[DFT-r2SCAN] orthorhombic Rb2RuO4 [Pnma, orthorhombic]: net spin moment = 0.0 μB per atom
[DFT-r2SCAN] hexagonal CsNa6Hg4 [P-6m2, hexagonal]: bulk modulus K = 14 GPa
[r2SCAN+DMFT at 600 K with a fixed double counting] W3Fe3C [Fd-3m]: relative change in resistivity for a tenfold reduction in the assumed scattering rate = 36 %, paramagnetic DMFT electronic thermal conductivity at 600 K = 17.3 W/m·K
[G₀W₀@r2SCAN] hexagonal CaNi4B [P6/mmm, hexagonal]: G0W0 electron lifetime at 2 eV = 6.8 fs, G0W0 electron inelastic mean free path at 2 eV = 3.1 nm, G0W0 electron inelastic mean free path at 5 eV = 0.8 nm, inelastic lifetime τ of 2 eV holes in the G0W0 approximation = 1.9 fs, hole IMFP at 2 eV (G0W0) = 0.3 nm
[DFT-r2SCAN] gamma-Bi2WO6: phonon frequency ω of the strongest Raman-active mode with ω > 50 cm⁻¹ = 801 cm-1, differential Raman cross-section per unit volume of the most intense peak above 50 cm⁻¹ = 509.5 10⁻⁹ per cm and steradian, total Raman scattering efficiency above 50 cm⁻¹ (excluding LO modes) = 3930.4 10⁻⁹ per cm and steradian, integrated intensity of the strongest Raman mode normalized to the total spectral area = 13 %, ω_max(Γ) without LO-TO splitting = 985 cm-1 [experiment: highest zone-centre phonon = 816 cm⁻¹ (orthorhombic Aurivillius, powder, 300 K, Raman)]
[G₀W₀@r2SCAN] orthorhombic HfZrN [Cmmm, orthorhombic], start: r²SCAN: G0W0 electron lifetime at 2 eV = 5.9 fs, G0W0 electron inelastic mean free path at 2 eV = 2.1 nm, inelastic lifetime τ of 2 eV holes in the G0W0 approximation = 3.1 fs, hole IMFP at 2 eV (G0W0) = 0.8 nm, G0W0 electron inelastic mean free path at 5 eV = 0.7 nm
[DFT-r2SCAN] trigonal HfZr2C3 [P-3m1, trigonal]: net spin moment = 0.0 μB per atom
[DFT-r2SCAN] rhombohedral CsMnH3 [R-3m, rhombohedral], (10-14) face: surface energy per unit area = 0.2 J/m²
[anisotropic Eliashberg theory in r2SCAN] monoclinic HfZrO [P21/c, monoclinic]: superconducting transition temperature from anisotropic Eliashberg theory with the r2SCAN functional = 0.0 K
[DFT-r2SCAN] Sr2GeS4 [P21/m]: V/N = 25 A^3/atom
[DFT-r2SCAN] Ti7NbN8 [Fm-3m]: net spin moment = 0.0 μB per atom
[HSE06 with spin-orbit coupling where it matters, over all directions] monoclinic Ag2MgSiS4 [Pc, monoclinic], carriers: electrons: electron effective mass = 0.26 m₀